Calculated properties

1. CuYSrSeTe2 [Cmcm], Ni_Cu center, 1 out of 6: r²SCAN a 4.265 angstrom, lattice parameter b 14.42 angstrom, lattice constant c 10.80 angstrom, average nearest-neighbor distance at the 4-coordinate dopant site 2.562 angstrom, relative variation of the volume per atom -0.225 %
2. MgCa2O3 [Immm]: HSE a 3.237 angstrom, lattice parameter b 4.675 angstrom, lattice constant c 9.792 angstrom, theoretical density 3.416 g/cm^3, mean NN distance 2.242 angstrom, minimum distance between any two atoms 2.195 angstrom
3. Bi2Ca2Se5 [P-3m1], As_Se center (next to 3 Bi), dopant: As, 20%: r2SCAN+D3(BJ) a 4.136 angstrom, lattice constant c 16.50 angstrom, average nearest-neighbor distance at the 3-coordinate dopant site 2.788 angstrom, relative variation of the volume per atom -1.801 %
4. Hg4SSe2Te [P1], Zn substituting for Hg (next to 1 S, 1 Se and 2 Te), 1 in 16: r²SCAN a 4.378 angstrom, lattice parameter b 7.557 angstrom, lattice constant c 7.578 angstrom, average nearest-neighbor distance at the 4-coordinate dopant site 2.523 angstrom, relative variation of the volume per atom -1.543 %
5. TaS2H [R3m]: r2SCAN+D3(BJ) a 3.324 angstrom, lattice constant c 18.83 angstrom
6. IrLa2Ge3 [Fmmm], Pd_Ir center, 1 out of 4: r²SCAN a 8.582 angstrom, lattice parameter b 8.737 angstrom, lattice constant c 14.78 angstrom, average nearest-neighbor distance at the 3-coordinate dopant site 2.465 angstrom, relative variation of the volume per atom 0.278 %
7. Al3Ga3PAs5 [Pmm2], Zn_Ga center (next to 3 As and 1 P), 1 out of 6: r²SCAN a 3.978 angstrom, lattice parameter b 11.99 angstrom, lattice constant c 5.621 angstrom, average nearest-neighbor distance at the 4-coordinate dopant site 2.423 angstrom, relative variation of the volume per atom -0.174 %
8. ordered Ga2.5Al0.5NAs2 [Cm], C_N center (site 1 of 2), 1 out of 6: r²SCAN a 16.20 angstrom, lattice parameter b 3.683 angstrom, lattice constant c 7.575 angstrom, average nearest-neighbor distance at the 4-coordinate dopant site 2.027 angstrom, relative variation of the volume per atom -0.004 %
9. L12 TaCo3 [Pm-3m], Na substituting for Co, 1 in 24: GGA-PBEsol a 3.610 angstrom, average nearest-neighbor distance at the 12-coordinate dopant site 2.628 angstrom, relative variation of the volume per atom 1.890 %
10. Ag5Pt7 [Pmm2]: r²SCAN a 2.776 angstrom, lattice parameter b 8.456 angstrom, lattice constant c 8.152 angstrom
11. Y2CaSe4 [P2/m], P_Se center (5-fold site), 1 out of 16: r²SCAN a 7.047 angstrom, lattice parameter b 4.133 angstrom, lattice constant c 7.173 angstrom, average nearest-neighbor distance at the 5-coordinate dopant site 2.901 angstrom, relative variation of the volume per atom -0.222 %
12. weberite CrNiNa2F7: GGA-PBEsol a 7.140 angstrom, lattice parameter b 10.19 angstrom, lattice constant c 7.394 angstrom, theoretical density 3.577 g/cm^3, mean NN distance 1.994 angstrom, average bond length from Ni to its 6 closest atoms 1.969 angstrom [lab value: a = 7.183, b = 10.224, c = 7.414 Å (diffraction, on the paper's own axes)]
13. L12 Co3V, Ge_Co center, 1 out of 24: r²SCAN a 3.489 angstrom, average nearest-neighbor distance at the 12-coordinate dopant site 2.513 angstrom, relative variation of the volume per atom 1.151 %
14. SnGe4 [C2/m], In substituting for Sn, 1 in 6: r²SCAN a 7.106 angstrom, lattice parameter b 4.105 angstrom, lattice constant c 17.36 angstrom, average nearest-neighbor distance at the 4-coordinate dopant site 2.686 angstrom, relative variation of the volume per atom -0.717 %
15. InAgAu [I4mm], Mg_In center, dopant: Mg, 11.1%: GGA-PBEsol a 3.525 angstrom, lattice constant c 8.864 angstrom, relative variation of the volume per atom -0.790 %
16. CuPd4 [I4/mmm], Ni_Cu center, 1 out of 5: r²SCAN a 2.759 angstrom, lattice constant c 18.73 angstrom, average nearest-neighbor distance at the 12-coordinate dopant site 2.649 angstrom, relative variation of the volume per atom -0.029 %
17. SnCo4Sb12 [Im-3], Rh_Co center, 1 out of 8: r²SCAN a 9.169 angstrom, average nearest-neighbor distance at the 6-coordinate dopant site 2.633 angstrom, relative variation of the volume per atom 1.015 %
18. Al3Ga3AsSb5 [Pm]: r²SCAN a 7.449 angstrom, lattice parameter b 4.298 angstrom, lattice constant c 10.52 angstrom
19. chalcopyrite GaAgTe2, Fe_Ag center, 1 out of 8: r²SCAN a 6.322 angstrom, lattice constant c 12.17 angstrom, average nearest-neighbor distance at the 4-coordinate dopant site 2.646 angstrom, relative variation of the volume per atom -0.997 %
20. In4NAs3 [Amm2]: r²SCAN a 4.110 angstrom, lattice parameter b 8.280 angstrom, lattice constant c 11.68 angstrom
21. beta-ZnP2: r²SCAN a 8.804 angstrom, lattice parameter b 7.268 angstrom, lattice constant c 7.538 angstrom, β (conventional cell) 102.4 ° [lab value: a = 8.863, b = 7.288, c = 7.56 Å (on the paper's own axes)]
22. WSnAl2O8 [Cm]: GGA-PBEsol a 12.21 angstrom, lattice parameter b 3.785 angstrom, lattice constant c 6.472 angstrom
23. Pb5SnS6 [C2/m]: r²SCAN a 7.287 angstrom, lattice parameter b 12.62 angstrom, lattice constant c 7.286 angstrom
24. CuLaCa2 [P4mm]: r²SCAN a 3.654 angstrom, lattice constant c 9.715 angstrom, theoretical density 3.618 g/cm^3, mean NN distance 3.233 angstrom, minimum distance between any two atoms 3.067 angstrom
25. LaAuPb [Cmc21], Y substituting for La, 1 in 8: GGA-PBEsol a 4.830 angstrom, lattice parameter b 8.366 angstrom, lattice constant c 7.733 angstrom, average nearest-neighbor distance at the 14-coordinate dopant site 3.453 angstrom, relative variation of the volume per atom -0.999 %
26. BiGaNi2Hf2 [Fdd2]: GGA-PBEsol a 8.492 angstrom, lattice parameter b 8.506 angstrom, lattice constant c 11.95 angstrom
27. 2H-TaSe2, Zr_Ta center, dopant: Zr, 7.14%: r2SCAN+D3(BJ) a 3.464 angstrom, lattice constant c 12.99 angstrom, average nearest-neighbor distance at the 6-coordinate dopant site 2.667 angstrom, relative variation of the volume per atom 1.086 %
28. Co2Si [Pnma], Pd_Co center (site 2 of 2), 1 out of 16: r²SCAN a 4.889 angstrom, lattice parameter b 3.728 angstrom, lattice constant c 7.037 angstrom, average nearest-neighbor distance at the 13-coordinate dopant site 2.579 angstrom, relative variation of the volume per atom 2.409 %
29. Sn3InAu2 [P-6m2]: r²SCAN a 4.371 angstrom, lattice constant c 18.15 angstrom
30. cubic Zn3N2, Li_Zn center, 1 out of 24: r²SCAN a 9.693 angstrom, average nearest-neighbor distance at the 4-coordinate dopant site 2.133 angstrom, relative variation of the volume per atom -0.715 %
31. GaAu2Mn [Fm-3m], Cd_Ga center, 1 out of 8: r²SCAN a 6.426 angstrom, average nearest-neighbor distance at the 8-coordinate dopant site 2.860 angstrom, relative variation of the volume per atom 0.908 %
32. CuNi4Y2P3 [P-4m2]: r²SCAN a 3.909 angstrom, lattice constant c 9.229 angstrom